Simulation summary

At the rVV10 level, hexagonal perovskite Nb₄Ba₅O₁₅ shows a V/N of 15 Å3/atom. In the lab, it shows a volume of 14.28 Å³/atom (298 K, diffraction).
At the PBEsol level, rock-salt germanium monotelluride shows an E_f of -0.1 eV atom⁻¹. In the lab, GeTe (R3m) shows a formation enthalpy of -33.5 kJ/mol.